With r²SCAN+U, we obtain for Cs2MnFeCl6 (space group C2/m) a computed least direct gap of 3.17 eV. With HSE06, we obtain for B4Se5S (space group P21/m) a computed least direct gap of 2.58 eV. With HSE06, we obtain for MgScTa2N5 (space group Cm) a computed least direct gap of 2.18 eV. Calculations on CsAlTe3 (space group P21/c) with HSE06 yield a computed least direct gap of 2.23 eV. With HSE06, we obtain for B7Se3 (space group C2/m) a computed least direct gap of 2.21 eV. Calculations on orthorhombic Bi2Se3 (space group Pnma) with HSE06 yield a computed least direct gap of 1.54 eV. Experimentally, Bi2Se3 (trigonal layered, R-3m) has a band gap of 0.2 eV (optical measurement). Calculations on YZn3P3 (space group R3m) with HSE06 yield a computed least direct gap of 1.99 eV. Calculations on CoGaS3 (space group Cmc21) with HSE06 yield a computed least direct gap of 1.77 eV.